RuPt(112̄0) surface (P6̄m2), 9.6 Å thick film
functional: DFT (r2SCAN)
work function: 4.9 eV

TaWMo (Fmm2)
functional: DFT (LDA)
density of states within about 0.2 eV of the Fermi energy: 0.487 states/eV per atom
avg. Fermi velocity v_F: 7.559 10⁵ m/s

ordered Ga₀.₅Al₀.₅BN₂(010) surface (Cm), 5.7 Å thick film
functional: PBE+D3(BJ)
electron affinity χ: 2.9 eV

ScInYGaN4 (P2/m), neutral Y vacancy, 32-atom cell, from the pure elements
functional: DFT-PBEsol
formation enthalpy: 8.1 eV

ordered In₀.₅Ga₀.₅N (P4̄m2), Pb_In center, biaxially strained by -0.5% in the ordered crystal's own (001) plane, 1 out of 8
functional: DFT-PBE
remark: doubtful: it includes the strain energy of another functional's geometry
energy of substitution: 2.1 eV

ordered MnSi₀.₅Ge₀.₅ (P2₁)
functional: DFT-PBE
density of states within about 0.2 eV of the Fermi energy: 0.700 states/eV per atom
spin polarization P close to the Fermi level: -40.69 %
largest local magnetic moment (spin contribution): 1.170 Bohr magnetons

WSiC₂ (P3m1), neutral Cuᵢ center, 36 atoms per supercell
functional: DFT-PBEsol
maximum displacement of a host atom from its unrelaxed position: 1.124 Å

ordered Sr₀.₅Ca₀.₅Au₂O₄ (I4̄)
functional: MACE-MPA-0 (machine-learned potential)
K_0: 88 GPa

BiCu(112̄0) surface (P6₃/mmc), 8.8 Å thick film
functional: WC
work function: 4.2 eV

NbVO₅(010) surface (Cm), 9.2 Å thick film
functional: DFT (r2SCAN)
surface energy γ: 0.7 J m⁻²

LaPd2Sb2 (P4/nmm), (100) surface, 9.3 Å film
functional: DFT (LDA)
density of states within about 0.2 eV of the Fermi energy: 0.574 states/eV per atom

PbSnTe₂(110) surface (P4/mmm), 6.4 Å thick film
functional: hybrid DFT (HSE06)
ionisation energy: 4.5 eV

In2Sc3AlN6 (Cm)
functional: DFT-PBE
remark: doubtful: it includes the strain energy of another functional's geometry
formation energy from the elements: -1.0 eV per atom

Zr3N4 (I41/amd), C substituting for N, 1 in 16
functional: r2SCAN+D3(BJ)-ATM
remark: doubtful: the cell isn't fully relaxed
energy of substitution: 4.2 eV

ordered AlP₀.₅Sb₀.₅ (R3m), neutral Fᵢ center, 28-atom supercell, referenced to the pure elements
functional: PET-MAD-S 1.6 (machine-learned potential)
formation enthalpy: -3.4 eV

BN (P6̄m2)
functional: DFT (LDA)
atomic volume: 9 A^3/atom
measured: BN (F-43m): volume 5.91 Å³/atom (diffraction)

AgPb (Pm3̄m), neutral Va_Pb center, 32-atom host supercell, Ag-rich regime
functional: DFT (LDA)
remark: doubtful: it includes the strain energy of another functional's geometry
formation enthalpy: 1.4 eV

face-centered cubic Co(110) surface, 5.0 Å thick film
functional: DFT-PBE
density of states within about 0.2 eV of the Fermi energy: 1.228 states/eV per atom
spin polarization P close to the Fermi level: -72.01 %
largest local magnetic moment (spin contribution): 1.817 Bohr magnetons

alpha-quartz SiO₂(101̄0) surface (P3₁21), 15.9 Å thick film
functional: HSE06@PBE
electron affinity χ: 4.4 eV
measured: SiO2 (phase not stated): electron affinity 0.9 eV

Ga2AlN2P (Cm)
functional: DFT-PBE
atomic volume: 14 A^3/atom

PtNi₂Cu₂Al₅ (P3m1), neutral Va_Al center (next to 6 Al, 1 Cu and 4 Ni), 30 atoms per supercell
functional: DFT (LDA)
density of states within about 0.4 eV of the Fermi energy: 0.394 states/eV per atom

InSb
functional: PET-OMat-S (machine-learned potential)
formation energy from the elements: -0.1 eV per atom
measured: formation enthalpy -29.3 kJ/mol (zincblende, 298 K)

KMgSb (P4/nmm)
functional: HSE06@PBE
computed band-gap energy: 1.9 eV

ordered AlP₀.₁₂₅As₀.₈₇₅ (Cm)
functional: DFT-PBE
mean bond length at the Al site for 4-fold coordination: 2.470 Å

Sc₂CSe(112̄0) surface (R3̄m), 3.5 Å thick film
functional: DFT-PBEsol
computed direct band gap: 1.623 eV

ZrCr₃Al₂C₂ (P3m1), vanadium incorporated on the Cr sublattice (site 1 of 3), substituted fraction x = 1/12
functional: DFT-PBEsol
remark: doubtful
density of states within about 0.4 eV of the Fermi energy: 0.681 states/eV per atom
M_tot per cell: 2.742 Bohr magnetons
largest local magnetic moment (spin contribution): 0.651 Bohr magnetons

ordered Hf₀.₂₅Zr₀.₇₅SnTe₄, ultrathin sheet
functional: DFT-PBEsol
remark: doubtful: it includes the strain energy of another functional's geometry
mixing energy relative to isostructural ZrSnTe₄ and HfSnTe₄ sheets: -0.181 meV/atom

ordered Ba₀.₅Sr₀.₅F₂(112̄0) surface (R3̄m), 4.3 Å thick film
functional: HSE06@PBE
computed direct band gap: 7.735 eV

hcp Ru (P63/mmc), (0001) surface, 12.7 Å film
functional: DFT-PBEsol
density of states within about 0.2 eV of the Fermi energy: 0.974 states/eV per atom

TiPtSiGe (Pmn2₁)
functional: DFT-PBEsol
density of states within about 0.2 eV of the Fermi energy: 0.427 states/eV per atom

β-TaNO (P21/c), (001) surface, 10.1 Å film
functional: vdW-DF-cx
electron affinity χ: 5.1 eV

ordered Cd₀.₈Zn₀.₂Te(112̄0) surface (R3m), 6.8 Å thick film
functional: optB88-vdW
remark: doubtful: it includes the strain energy of another functional's geometry
surface energy γ: 0.3 J m⁻²